crystal & space group & case & theory & remark & calculated E$_g$^dir [eV] & expt. \\
\hline
trigonal BaCd$_2$P$_2$ & P$\bar{3}$m1 & +1.6% biaxial strain in the (0001) plane & HSE06 & - & 1.121 & unstrained BaCd2P2 (P-3m1): band gap = 1.46 eV (powder, photoluminescence) \\
gamma-P3N5 & Imm2 & -2.4% biaxial strain in the (001) plane & GGA-PBEsol & - & 3.083 & - \\
KAlGeO4 & P31c & on the lattice of KAlSiO4 & PBE0@PBE & - & 6.577 & - \\
rhombohedral ordered YIn$_{0.5}$Ga$_{0.5}$N$_2$ & R3m & - & revTPSS & - & 1.239 & - \\
tetragonal CuGa$_5$Se$_8$ & P$\bar{4}$2m & - & LAK & - & 1.270 & - \\
orthorhombic BaHfSn$_2$O$_7$ & Imma & on the lattice of BaHfTi2O7 & HSE06 & - & 4.380 & - \\
GeSi3 & R3m & - & HSE06 & - & 1.737 & - \\
GaSbSeTe$_2$ & - & 2D sheet & GGA-PBEsol & doubtful: the gap is so narrow that the bands may be crossed or inverted & 1.016 & - \\
rock-salt PbS & - & - & GW (G0W0 from PBE) & - & 0.617 & smallest direct gap = 0.41 eV (rocksalt, 300 K) \\
trigonal ordered WS$_{0.75}$Se$_{1.25}$ & P3m1 & +1% biaxial strain in the (0001) plane & GFN1-xTB (tight binding) & - & 1.426 & - \\
trigonal ordered In$_{0.5}$Al$_{0.5}$Sb & P3m1 & +1.5% uniaxial strain along [11-20], other dimensions held & HSE06@PBE & - & 0.869 & - \\
Sr2HfPbO6 & I4/m & on the lattice of Sr2HfSnO6 & r²SCAN & - & 3.521 & - \\
trigonal Ga$_5$AlN$_6$ & P3m1 & -3.6% biaxial strain in the (10-10) plane, other dimensions held & HSE06@PBE & - & 3.726 & - \\
CsLuHf2O6 & Amm2 & at 1.5 GPa & B3LYP & - & 6.389 & - \\
HfZrO4 & P-4m2 & - & PW91 & - & 4.171 & - \\
monoclinic Li$_5$SbO$_5$ & C2/m & - & HSE06@PBE & - & 5.133 & - \\
monoclinic ordered MgGe$_{0.5}$Si$_{0.5}$N$_2$ & Pc & +1.6% uniaxial strain along [100] & GGA-PBE & - & 3.629 & - \\
γ-CuBr & F$\bar{4}$3m & - & HSE06 & - & 2.130 & band gap = 3.07 eV (1.6 K) \\
orthorhombic ordered Ga$_{0.4}$Al$_{0.6}$Sb & Imm2 & -2.25% biaxial strain in the (100) plane, other dimensions held & HSE06@PBE & - & 1.575 & - \\
monoclinic Si$_3$CO$_8$ & C2 & - & HSE06@PBE & - & 7.887 & - \\
CuInPI & I212121 & +3% biaxial strain in the (100) plane, other dimensions held & LDA & - & 0.384 & - \\
orthorhombic BP & Fmm2 & - & rVV10 & - & 0.869 & BP (F-43m): smallest direct gap = 4.25 eV (film, photo- and electroreflectance) \\
InGa4P2As3 & R3m & - & GGA-PBEsol & - & 0.538 & - \\
rhombohedral ordered Mg$_{0.5}$Zn$_{0.5}$O & R3m & - & HSE06@PBE & - & 3.454 & Mg0.5Zn0.5O (alloy, P63mc): band gap = 4.5 eV (film) \\
ZrS$_2$ & - & 2D sheet & HSE06 & - & 2.607 & - \\
trigonal CdZn$_2$Te$_3$ & P3m1 & - & GLLB-SC & - & 1.732 & - \\
beta-GaS & P6$_3$/mmc & +1.6% biaxial strain in the (0001) plane, other dimensions held & HSE06@PBE & - & 2.166 & unstrained GaS (P63/mmc): smallest direct gap = 2.83 eV (single crystal, 298 K, E0 reflection peak at zone centre, possibly excitonic, same for both polarizations) \\
orthorhombic ordered Pb$_3$WO$_5$Br$_{1.5}$Cl$_{0.5}$ & Amm2 & +1% uniaxial strain along [001] & GGA-PBE & - & 2.601 & - \\
MgSn3O4 & P4mm & - & HSE06 & - & 2.467 & - \\
CaPbSn2O6 & Pmm2 & - & GGA-PBEsol & - & 2.231 & - \\
tetragonal YIn$_2$GaN$_4$ & I4/mmm & - & GGA-PBEsol & doubtful: the gap is so narrow that the bands may be crossed or inverted & 0.487 & - \\
trigonal MgBrI & P3m1 & +1.6% uniaxial strain along [11-20], other dimensions held & GGA-PBE & - & 3.189 & - \\